Computed values

| crystal | symmetry | system | method | remark | result | experiment |
|---|---|---|---|---|---|---|
| Ga3 Lu1 O6 | Cm, #8 | - | MACE-MPA-0+D3(BJ) (machine-learned potential) | - | heat of formation -2.51 eV per atom | - |
| Mo1 Ru3 Si3 Zr2 | Amm2, #38 | -2% uniaxial strain along [100] | GGA-PBEsol | - | atomic volume 14.9 Å³ per atom | - |
| S1 Se1 W1 | - | two-dimensional structure | HSE06 | - | calculated direct band gap 2.229 eV | - |
| alpha-GeTe | R3m, #160 | - | optB88-vdW | - | heat of formation -0.14 eV per atom | formation enthalpy = -49.5 kJ/mol (powder, 298 K) |
| CsCl-type LiHg | Pm-3m | - | GGA-PBEsol | without LO-TO splitting | maximum zone-center phonon frequency (no LO-TO splitting) 280 1/cm | - |
| Al1 As4 Ga1 In2 | R3m, #160 | on the lattice of In2GaAlP4 | GGA-PBE | - | calculated energy band gap 0.37 eV | - |
| Cr1 O1 Pd1 Se1 | Pm, #6 | -0.8% uniaxial strain along [001] | SevenNet-0 (machine-learned potential) | doubtful: it relaxed to a cell whose proportions differ from the given one's by over 8% | strain energy -0.301 meV/atom; uniaxial stress (tension positive) 0.709 GPa | - |
| Fe3 Ni3 Pt2 | P4mm, #99 | -1.5% uniaxial strain along [110] | GGA-PBEsol | - | calculated energy band gap 0.00 eV | - |
| NaMoO3 | R-3c | +1% biaxial strain in the (0001) plane | PW91 | - | density of states within about 0.2 eV of the Fermi energy 0.217 states/eV per atom | - |
| Co6 Fe1 Pt7 | P4/mmm, #123 | - | WC | - | density of states within about 0.4 eV of the Fermi energy 1.161 states/eV per atom; DOS spin polarization near EF -57.92 %; largest local magnetic moment (spin contribution) 2.968 Bohr magnetons | - |
| Hf1 Si1 Te1 | - | two-dimensional structure, +0.5% biaxial strain in its plane | r²SCAN | - | calculated energy band gap 0.00 eV | - |
| Ta2NbSi6 | C222 | -1% biaxial strain in the (001) plane | GGA-PBEsol | doubtful: the average over energy may be far from the value at the Fermi level itself, and can even change the other way | density of states within about 0.2 eV of the Fermi energy 0.387 states/eV per atom | - |
| C1 Ge2 Sn1 V2 | I-4m2, #119 | - | PET-OMAD-S (machine-learned potential) | doubtful: it relaxed to a cell whose proportions differ from the given one's by over 8% | atomic volume 17.4 Å³ per atom | - |
| Ge1 O4 Si1 | Cc, #9 | - | revTPSS | - | electron effective mass 0.55 mₑ | - |
| Al1 Ga2 In1 O6 | R3, #146 | +1% biaxial strain in the (0001) plane, other dimensions held | GGA-PBE | - | average distance from each atom to its closest neighbor 1.967 Å; minimum first-shell coordination distance d_min of O 1.925 Å; distance from oxygen to the furthest atom in its first coordination sphere 2.301 Å | - |
| Cs1 I1 | Fm-3m, #225 | +3% biaxial strain in the (001) plane | PBE+D3(BJ) | without LO-TO splitting | maximum zone-center phonon frequency (no LO-TO splitting) 69 1/cm | unstrained Cs1 I1 (Pm-3m): highest zone-centre phonon = 63.7 cm⁻¹ (give or take 1.7) |
| zinc-blende CdS | F-43m, #216 | -1.5% biaxial strain in the (001) plane | GGA-PBE | without LO-TO splitting | maximum zone-center phonon frequency (no LO-TO splitting) 226 1/cm | CdS (F-43m): highest zone-centre phonon = 246 cm⁻¹ (film, 4.1 nm, 100 K, in situ resonant Raman) |
| Nb1 S2 | - | two-dimensional structure | GGA-PBEsol | - | density of states within about 0.2 eV of the Fermi energy 0.839 states/eV per atom; average in-plane Young's modulus of the sheet 94.30 N/m | - |
| Ge1 Si7 | R3m, #160 | -4.5% biaxial strain in the (0001) plane | GFN1-xTB (tight binding) | - | atomic volume 20.9 Å³ per atom | - |
| L11 CuPt | - | on the lattice of NiPt | LDA | doubtful | density of states within about 0.2 eV of the Fermi energy 0.400 states/eV per atom | - |
| C1 Fe4 Hf2 Sn1 | P4/mmm, #123 | - | GGA-PBE | - | calculated energy band gap 0.00 eV | - |
| C2 Si1 Zr1 | P3m1, #156 | - | PW91 | - | atomic volume 13.4 Å³ per atom | - |
| Pd5AlI2 | - | sheet, -1.5% uniaxial strain in its plane, at right angles to a shortest lattice vector | GGA-PBEsol | - | average distance from each atom to its closest neighbor 2.665 Å; distance between the outermost atomic planes 7.214 Å; minimum first-shell coordination distance d_min of Pd 2.651 Å; distance from palladium to the furthest atom in its first coordination sphere 2.827 Å; transverse in-plane strain ε_trans 0.382 % | - |
| ZrHfO4 | P-4m2 | -1% biaxial strain in the (001) plane | PET-MAD-S 1.6 (machine-learned potential) | without LO-TO splitting | maximum zone-center phonon frequency (no LO-TO splitting) 687 1/cm | - |